{"compound": "Ga3LuO6", "space_group": "Cm, no. 8", "method": "DFT (PBEsol)", "remark": "doubtful: it includes the strain energy of another functional's geometry", "ΔHf [eV per atom]": -2.20}
{"compound": "InSb (indium antimonide)", "space_group": "P4/nmm, no. 129", "method": "r²SCAN+rVV10", "remark": "doubtful", "DOS within ~0.2 eV of EF [states/eV per atom]": 0.200, "⟨vF⟩ [10⁵ m/s]": 5.667}
{"compound": "LaScO3", "space_group": "R-3c", "method": "MS2", "mean atomic volume [Å³/atom]": 13.3, "measured": "LaScO3 (Pnma): volume 13.31 Å³/atom (diffraction)"}
{"compound": "CoNiPdPt", "space_group": "Pm, no. 6", "method": "EAM (force field)", "G_VRH [GPa]": 59.81, "polycrystalline Young's modulus (Hill) [GPa]": 163.8}
{"compound": "Mo3NaSe3", "space_group": "P63/m, no. 176", "system": "-1.5% biaxial strain in the (11-20) plane, other dimensions held", "method": "GFN1-xTB (tight binding)", "theoretical band gap Eg [eV]": 0.00}
{"compound": "ordered W0.5Mo0.5N", "space_group": "Pmm2, no. 25", "method": "DFT-LDA", "remark": "doubtful: it includes the strain energy of another functional's geometry", "ΔHf [eV per atom]": -0.65}
{"compound": "Sc3In2GaN6", "space_group": "P3m1", "method": "revTPSS", "me* [mₑ]": 0.38}
{"compound": "half-Heusler BiMgNi", "method": "DFT (PBEsol)", "cell length a [Å]": 6.173, "ρ [g/cm^3]": 8.245, "mean nearest-neighbour (NN) spacing [Å]": 2.673, "measured": "a = 6.15 Å (C1)"}
{"compound": "tetragonal barium titanate", "space_group": "P4mm, no. 99", "method": "GW (G0W0 from LDA)", "theoretical band gap Eg [eV]": 3.35, "measured": "band gap 3.3 eV (tetragonal)"}
{"compound": "Hf2O8SiSn", "space_group": "Cmm2, no. 35", "method": "DFT (PBE)", "remark": "without LO-TO splitting", "highest optical phonon frequency at Γ [1/cm]": 790}
{"compound": "ordered ZnSe0.5Te0.5", "space_group": "P3m1, no. 156", "system": "+3% uniaxial strain along [0001]", "method": "SevenNet-l3i5 (machine-learned potential)", "remark": "without LO-TO splitting", "highest optical phonon frequency at Γ [1/cm]": 181}
{"compound": "In3N8Sc4Y", "space_group": "Pm, no. 6", "system": "+2% biaxial strain in the (001) plane", "method": "MACE-MPA-0 (machine-learned potential)", "E(ε) − E(0) [meV per atom]": 11.32, "average in-plane stress (tensile positive) [GPa]": 7.017}
{"compound": "AlBN2", "space_group": "P-4m2, no. 115", "method": "MACE-MPA-0 (machine-learned potential)", "ΔHf [eV per atom]": -1.02}
{"compound": "Li", "space_group": "Im-3m", "method": "LDA (VWN)", "DOS within ~0.2 eV of EF [states/eV per atom]": 0.492, "⟨vF⟩ [10⁵ m/s]": 8.193}
{"compound": "Ga5InN6", "space_group": "Cm, no. 8", "system": "+3% uniaxial strain along [100]", "method": "PBE0@PBE", "theoretical direct gap Eg,dir [eV]": 2.901}
{"compound": "anatase titanium dioxide", "method": "DFT (PBE)", "mean atomic volume [Å³/atom]": 11.7, "measured": "volume 11.37 Å³/atom (298 K, diffraction)"}